compound & space group & case & theory & remark & result & experiment \\
\hline
columbite MnNb$_2$O$_6$ & - & - & RPBE & in its own antiferromagnetic order & magnetic moment 0.0 μB per atom & - \\
CeNi2Al3 & P6/mmm & - & LAK & - & spin moment of Ce 0.82 μB & - \\
rock-salt LiBr & Fm$\bar{3}$m & - & vdW-DF3-opt2 & - & lattice constant a 5.431 Å & a = 5.489 Å (X-ray diffraction) \\
Ba2EuSbO6 & Fm-3m & - & HSEsol & - & magnetic moment 0.6 μB per atom & - \\
wurtzite AlN & P6$_3$mc & on the r2SCAN structure & G0W0 and the Bethe-Salpeter equation, for the lowest exciton, which may be dark or indirect & - & calculated optical gap 6.14 eV & band gap 6.2 eV (2H, direct) \\
orthorhombic Cs$_2$SO$_4$ & - & - & vdW-DF-cx & without LO-TO splitting & highest zone-center phonon 1093 cm⁻¹ & - \\
Eu1 O4 V1 & I4$_1$/amd & - & PBE0 & - & magnetic moment 1.0 μB per atom & - \\
Ba1 La2 O5 Zn1 & I4/mcm & - & r2SCANh & - & formation energy -3.1 eV per atom & - \\
RbTiO(PO4) & Pna21 & - & MS2 & - & elastic constant C33 174 GPa; elastic constant C44 57.4 GPa; elastic constant C66 47.3 GPa & - \\
orthorhombic perovskite SrPbO$_3$ & - & - & B3LYP & - & calculated band gap 1.6 eV & band gap 1.76 eV (optical) \\
fluorite-type SrCl$_2$ & - & - & BLYP & - & electronic permittivity 2.79 & electronic permittivity 2.72 (fluorite, low temperature) \\
paraelectric SbSI & Pnma & - & r²SCAN & - & volume 32 Å³ per atom & volume 29.49 Å³/atom (diffraction) \\
body-centered cubic Ta & - & - & r²SCAN & - & volume 18 Å³ per atom & volume 18.01 Å³/atom (diffraction) \\
Heusler LiPd$_2$Ge & Fm$\bar{3}$m & - & PBE & - & volume 14 Å³ per atom & - \\
I2 O6 Pd1 & Pbca & on the r2SCAN+rVV10 structure & QSGW & - & calculated least direct gap 4.20 eV & - \\
scheelite-type BaWO$_4$ & - & - & BLYP & of the electrons alone, at long wavelengths & refractive index 1.81; birefringence 0.00516 & refractive index 1.84 \\
beta-pyrochlore CsOs$_2$O$_6$ & - & - & BEEF-vdW & - & spin moment of Os 0.00 μB & - \\
α-Li$_3$N & - & - & r2SCAN+D3 & - & calculated least direct gap 1.79 eV & - \\
Yb & Fm$\bar{3}$m & - & vdW-DF2 & - & lattice constant a 5.273 Å & a = 5.46 Å (fcc, 298 K) \\
fersmite (CaNb$_2$O$_6$) & - & - & revPBE & of the electrons alone, at long wavelengths & refractive index 2.13; birefringence 0.158 & refractive index 2.07 (along a, alpha index) \\
Cr2(SO4)3 & R-3 & - & r2SCAN+D3 & D3 may have made this false & formation energy -1.7 eV per atom & formation enthalpy -695.7 kcal/mol (298 K) \\
HfMo2 & Fd-3m & - & SCAN & - & volume 18 Å³ per atom & volume 18.13 Å³/atom (diffraction) \\
K2Cd(CN)4 & Fd-3m & - & revPBE & - & isotropic shear modulus 3.57 GPa; isotropic Young's modulus 9.74 GPa; isotropic Poisson's ratio 0.364; elastic constant C11 17.2 GPa; elastic constant C12 9.3 GPa; elastic constant C13 9.3 GPa & - \\
antifluorite Mg2Ge & Fm-3m & - & LDA & - & formation energy -0.3 eV per atom & formation enthalpy -115 kJ/mol, or -0.399 eV/atom (CaF2 type (C1), 298 K) \\